First-principles data

r²SCAN run on Au4Ti (#87), evaluated at temperature T = 600 K (remark: metallic, and in good metals electrons carry most of the heat; the lattice part leaves out scattering by electrons, so may be too high) finished: κL = 1.2 W m⁻¹ K⁻¹, monoisotopic lattice thermal conductivity = 1.2 W m⁻¹ K⁻¹, κL at 100 nm grain size = 1.1 W m⁻¹ K⁻¹, lattice component of thermal diffusivity = 0.50 mm²/s, isochoric heat capacity per unit volume = 2.42 MJ/(m³ K), anharmonic linewidth/frequency (heat-capacity-weighted, %) = 5.1
r²SCAN+U run on V3Mn2O8 (#12), evaluated at temperature T = 600 K finished: κL = 3.0 W m⁻¹ K⁻¹, monoisotopic lattice thermal conductivity = 3.0 W m⁻¹ K⁻¹, κL at 100 nm grain size = 2.6 W m⁻¹ K⁻¹, lattice component of thermal diffusivity = 0.87 mm²/s, isochoric heat capacity per unit volume = 3.49 MJ/(m³ K), anharmonic linewidth/frequency (heat-capacity-weighted, %) = 7.3
r²SCAN run on LaRbO2 (#166), evaluated at temperature T = 300 K finished: κL,a = 5.5 W m⁻¹ K⁻¹, lattice thermal conductivity along [010] = 5.5 W m⁻¹ K⁻¹, phonon thermal conductivity parallel to c = 2.4 W m⁻¹ K⁻¹
r²SCAN+rVV10 run on cadmium(II) selenide (#186), evaluated at temperature T = 300 K finished: κL,a = 5.0 W m⁻¹ K⁻¹, lattice thermal conductivity along [010] = 5.0 W m⁻¹ K⁻¹, phonon thermal conductivity parallel to c = 5.4 W m⁻¹ K⁻¹ [expt.: CdSe (hexagonal, P63mc): thermal conductivity 6.9 W/(m K) (single crystal, along c, undoped); CdSe (hexagonal, point group 6mm, P63mc): thermal conductivity 6.2 W/(m K) (single crystal, in the basal plane, 293 K)]
r²SCAN+U run on WOF3 (P212121), at 300 K finished: κL = 2.4 W m⁻¹ K⁻¹, monoisotopic lattice thermal conductivity = 2.4 W m⁻¹ K⁻¹, κL at 100 nm grain size = 1.9 W m⁻¹ K⁻¹, lattice component of thermal diffusivity = 0.97 mm²/s, isochoric heat capacity per unit volume = 2.51 MJ/(m³ K), anharmonic linewidth/frequency (heat-capacity-weighted, %) = 2.4
r²SCAN+rVV10 run on CoK6S4 (#186), evaluated at temperature T = 300 K finished: κL = 1.4 W m⁻¹ K⁻¹, monoisotopic lattice thermal conductivity = 1.4 W m⁻¹ K⁻¹, κL at 100 nm grain size = 1.1 W m⁻¹ K⁻¹, lattice component of thermal diffusivity = 1.0 mm²/s, isochoric heat capacity per unit volume = 1.41 MJ/(m³ K), anharmonic linewidth/frequency (heat-capacity-weighted, %) = 3.0
r²SCAN run on ZrSr6O8 (#225), evaluated at temperature T = 300 K finished: κL = 4.8 W m⁻¹ K⁻¹, monoisotopic lattice thermal conductivity = 4.8 W m⁻¹ K⁻¹, κL at 100 nm grain size = 3.0 W m⁻¹ K⁻¹, lattice component of thermal diffusivity = 2.3 mm²/s, isochoric heat capacity per unit volume = 2.06 MJ/(m³ K), anharmonic linewidth/frequency (heat-capacity-weighted, %) = 2.9
r²SCAN run on tritin tetraoxide (#135), evaluated at temperature T = 600 K finished: κL,a = 2.6 W m⁻¹ K⁻¹, lattice thermal conductivity along [010] = 2.6 W m⁻¹ K⁻¹, phonon thermal conductivity parallel to c = 5.1 W m⁻¹ K⁻¹
r²SCAN run on V5KSe8 (#8), evaluated at temperature T = 600 K finished: κL,a = 0.73 W m⁻¹ K⁻¹, lattice thermal conductivity along [010] = 1.4 W m⁻¹ K⁻¹, phonon thermal conductivity parallel to c = 0.62 W m⁻¹ K⁻¹
r²SCAN run on TiZnTeO6 (#163), evaluated at temperature T = 300 K finished: κL,a = 3.6 W m⁻¹ K⁻¹, lattice thermal conductivity along [010] = 3.6 W m⁻¹ K⁻¹, phonon thermal conductivity parallel to c = 2.9 W m⁻¹ K⁻¹
r²SCAN run on Gd2GeO5 (#14), evaluated at temperature T = 300 K finished: κL = 2.1 W m⁻¹ K⁻¹, monoisotopic lattice thermal conductivity = 2.2 W m⁻¹ K⁻¹, κL at 100 nm grain size = 1.8 W m⁻¹ K⁻¹, lattice component of thermal diffusivity = 0.91 mm²/s, isochoric heat capacity per unit volume = 2.37 MJ/(m³ K), anharmonic linewidth/frequency (heat-capacity-weighted, %) = 2.9
r²SCAN run on CaCuF4 (I4/mcm), at 600 K finished: κL = 2.6 W m⁻¹ K⁻¹, monoisotopic lattice thermal conductivity = 2.6 W m⁻¹ K⁻¹, κL at 100 nm grain size = 2.2 W m⁻¹ K⁻¹, lattice component of thermal diffusivity = 0.82 mm²/s, isochoric heat capacity per unit volume = 3.19 MJ/(m³ K), anharmonic linewidth/frequency (heat-capacity-weighted, %) = 6.6
r²SCAN+U run on SrVO(PO4) (C2/c), at 600 K finished: κL,a = 2.3 W m⁻¹ K⁻¹, lattice thermal conductivity along [010] = 2.0 W m⁻¹ K⁻¹, phonon thermal conductivity parallel to c = 2.5 W m⁻¹ K⁻¹
r²SCAN+rVV10 run on gold monofluoride (#62), evaluated at temperature T = 600 K finished: κL = 3.9 W m⁻¹ K⁻¹, monoisotopic lattice thermal conductivity = 3.9 W m⁻¹ K⁻¹, κL at 100 nm grain size = 3.5 W m⁻¹ K⁻¹, lattice component of thermal diffusivity = 1.4 mm²/s, isochoric heat capacity per unit volume = 2.76 MJ/(m³ K), anharmonic linewidth/frequency (heat-capacity-weighted, %) = 4.3
r²SCAN+rVV10 run on diantimony trisulfide (#2), evaluated at temperature T = 300 K finished: κL = 0.75 W m⁻¹ K⁻¹, monoisotopic lattice thermal conductivity = 0.76 W m⁻¹ K⁻¹, κL at 100 nm grain size = 0.63 W m⁻¹ K⁻¹, lattice component of thermal diffusivity = 0.55 mm²/s, isochoric heat capacity per unit volume = 1.37 MJ/(m³ K), anharmonic linewidth/frequency (heat-capacity-weighted, %) = 2.1 [expt.: Sb2S3 (Pnma): thermal conductivity 1.3 W/(m K) (300 K)]
r²SCAN run on ilmenite sodium metaantimonate (#148), evaluated at temperature T = 600 K finished: κL,a = 5.5 W m⁻¹ K⁻¹, lattice thermal conductivity along [010] = 5.5 W m⁻¹ K⁻¹, phonon thermal conductivity parallel to c = 1.6 W m⁻¹ K⁻¹
r²SCAN run on VScLa2S6 (#14), evaluated at temperature T = 300 K finished: κL,a = 2.0 W m⁻¹ K⁻¹, lattice thermal conductivity along [010] = 2.6 W m⁻¹ K⁻¹, phonon thermal conductivity parallel to c = 2.9 W m⁻¹ K⁻¹
r²SCAN run on GaAuHf (#216), evaluated at temperature T = 600 K finished: κL = 7.8 W m⁻¹ K⁻¹, monoisotopic lattice thermal conductivity = 7.9 W m⁻¹ K⁻¹, κL at 100 nm grain size = 4.4 W m⁻¹ K⁻¹, lattice component of thermal diffusivity = 3.8 mm²/s, isochoric heat capacity per unit volume = 2.04 MJ/(m³ K), anharmonic linewidth/frequency (heat-capacity-weighted, %) = 1.1
r²SCAN run on Sc3Te2S2 (#12), evaluated at temperature T = 600 K (remark: metallic, and in good metals electrons carry most of the heat; the lattice part leaves out scattering by electrons, so may be too high) finished: κL = 2.9 W m⁻¹ K⁻¹, monoisotopic lattice thermal conductivity = 2.9 W m⁻¹ K⁻¹, κL at 100 nm grain size = 2.2 W m⁻¹ K⁻¹, lattice component of thermal diffusivity = 1.7 mm²/s, isochoric heat capacity per unit volume = 1.71 MJ/(m³ K), anharmonic linewidth/frequency (heat-capacity-weighted, %) = 3.1
r²SCAN run on Sr4Ti5Si4O22 (C2/m), at 300 K finished: κL = 4.1 W m⁻¹ K⁻¹, monoisotopic lattice thermal conductivity = 4.1 W m⁻¹ K⁻¹, κL at 100 nm grain size = 3.2 W m⁻¹ K⁻¹, lattice component of thermal diffusivity = 1.7 mm²/s, isochoric heat capacity per unit volume = 2.42 MJ/(m³ K), anharmonic linewidth/frequency (heat-capacity-weighted, %) = 2.5
r²SCAN run on Hf2Ba3O7 (#139), evaluated at temperature T = 300 K finished: κL = 4.3 W m⁻¹ K⁻¹, monoisotopic lattice thermal conductivity = 4.3 W m⁻¹ K⁻¹, κL at 100 nm grain size = 3.2 W m⁻¹ K⁻¹, lattice component of thermal diffusivity = 1.9 mm²/s, isochoric heat capacity per unit volume = 2.22 MJ/(m³ K), anharmonic linewidth/frequency (heat-capacity-weighted, %) = 2.7
r²SCAN run on Ti2PbO5 (#59), evaluated at temperature T = 300 K finished: κL = 2.8 W m⁻¹ K⁻¹, monoisotopic lattice thermal conductivity = 2.8 W m⁻¹ K⁻¹, κL at 100 nm grain size = 2.5 W m⁻¹ K⁻¹, lattice component of thermal diffusivity = 1.2 mm²/s, isochoric heat capacity per unit volume = 2.32 MJ/(m³ K), anharmonic linewidth/frequency (heat-capacity-weighted, %) = 3.9
r²SCAN+U run on MnNiCa3O6 (#167), evaluated at temperature T = 300 K finished: κL,a = 4.0 W m⁻¹ K⁻¹, lattice thermal conductivity along [010] = 4.0 W m⁻¹ K⁻¹, phonon thermal conductivity parallel to c = 6.3 W m⁻¹ K⁻¹
r²SCAN+U run on Co2AlO4 (Imma), at 300 K finished: κL = 43 W m⁻¹ K⁻¹, monoisotopic lattice thermal conductivity = 43 W m⁻¹ K⁻¹, κL at 100 nm grain size = 19 W m⁻¹ K⁻¹, lattice component of thermal diffusivity = 14 mm²/s, isochoric heat capacity per unit volume = 3.00 MJ/(m³ K), anharmonic linewidth/frequency (heat-capacity-weighted, %) = 0.52